Calculated properties

Compound & Space group & System & Theory & Volume [Å³ per atom] & experiment \\
\hline
NbMoPd & P4/nmm & - & PET-OMAD-S (machine-learned potential) & 15.8 & - \\
wurtzite GaN & P6$_3$mc & - & SOGGA & 11.3 & volume = 11.52 Å³/atom (diffraction) \\
Bi$_2$TaNbO$_8$ & C2 & - & SevenNet-0 (machine-learned potential) & 13.6 & - \\
Li$_4$CuNBrCl & Imm2 & +0.5% biaxial strain in the (010) plane & WC & 16.5 & - \\